[r2SCAN] Li2Mg5Ni3O10 [C2/m, monoclinic]: atomic volume = 8.9 A^3/atom
[r2SCAN] Zr3Pt4Sb4 [I-42m]: atomic volume = 23.2 A^3/atom
[PBE] SbAsO4 [P21/m]: atomic volume = 16.8 A^3/atom; vs lab value: volume = 14.65 Å³/atom (diffraction)
[r²SCAN+rVV10] In2BrCl [Amm2, orthorhombic]: atomic volume = 29.8 A^3/atom
[r2SCAN] NaCr5Te6Se2 [C2/m, monoclinic]: atomic volume = 25.5 A^3/atom
[r2SCAN] LiNi2H3 [C2/m, monoclinic]: atomic volume = 6.5 A^3/atom
[PBE] 1T-tantalum(IV) selenide: atomic volume = 24.4 A^3/atom; vs lab value: TaSe2 (P63/mmc): volume = 21.75 Å³/atom (diffraction)
[r2SCAN] potassium fluoborate (KBF4) [R3m, rhombohedral]: atomic volume = 14.0 A^3/atom; vs lab value: KBF4 (Pnma): volume = 13.97 Å³/atom (diffraction)
[r2SCAN] Pd2AuZn [P4/mmm]: atomic volume = 15.1 A^3/atom
[r2SCAN] TaNiAl [Cmcm]: atomic volume = 13.9 A^3/atom
[PBE] Sr2BiScO6 [P21/c, monoclinic]: atomic volume = 14.2 A^3/atom
[r²SCAN+rVV10] CsTc2Br9 [P-6m2, hexagonal]: atomic volume = 35.9 A^3/atom
[r2SCAN] Gd2Au2Sn [P4/mbm, tetragonal]: atomic volume = 24.0 A^3/atom
[PBE] Li12Cu5Al3 [Pmm2]: atomic volume = 15.6 A^3/atom
[r²SCAN+rVV10] uranium oxide selenide (UOSe) [P4/nmm, tetragonal]: atomic volume = 17.8 A^3/atom; vs lab value: volume = 17.61 Å³/atom (100 K, diffraction)
[PBE] columbium (Nb) [Im-3m, cubic]: atomic volume = 18.1 A^3/atom; vs lab value: volume = 18.07 Å³/atom (diffraction)
[HSE06] Lu4In2O9 [C2/m]: atomic volume = 12.7 A^3/atom
[r2SCAN] NaCaPuF6 [P3, trigonal]: atomic volume = 13.0 A^3/atom
[r²SCAN+rVV10] Cs2Sn2S5 [C2, monoclinic]: atomic volume = 30.7 A^3/atom
[HSE06+D3] Bi2O2Se [P-3m1]: atomic volume = 18.6 A^3/atom; vs lab value: Bi2O2Se (I4/mmm): volume = 18.49 Å³/atom (diffraction)
[r2SCAN] LaMn2Si2 [I4/mmm, tetragonal]: atomic volume = 18.5 A^3/atom; vs lab value: volume = 18.03 Å³/atom (diffraction)
[PBE] GdPaO4 [R-3m, rhombohedral]: atomic volume = 13.4 A^3/atom
[r2SCAN] calcite LuBO3 [R-3c]: atomic volume = 11.3 A^3/atom; vs lab value: volume = 11.31 Å³/atom (diffraction)
[r²SCAN+U] MnHfO3 [Cmcm, orthorhombic]: atomic volume = 10.8 A^3/atom
[r2SCAN] Mg3SiS4Br2 [I41/amd]: atomic volume = 20.9 A^3/atom
[PBE] CsAuS [Cmcm, orthorhombic]: atomic volume = 36.4 A^3/atom
[r²SCAN+rVV10] LiVF3 [Fddd]: atomic volume = 10.7 A^3/atom
[HSE06] CsZn2InF6 [Fm-3m, cubic]: atomic volume = 14.8 A^3/atom
[r2SCAN] HgSb [Pbca]: atomic volume = 30.4 A^3/atom
[r²SCAN+U] LiV(PO4)F [P-1]: atomic volume = 10.9 A^3/atom
[r²SCAN+D4] (SBr2)(POBr3) [P21/m, monoclinic]: atomic volume = 30.6 A^3/atom
[r²SCAN+rVV10] rubidium hexafluorozirconate (Rb2ZrF6) [P-3m1, trigonal]: atomic volume = 16.6 A^3/atom; vs lab value: volume = 17.60 Å³/atom (diffraction)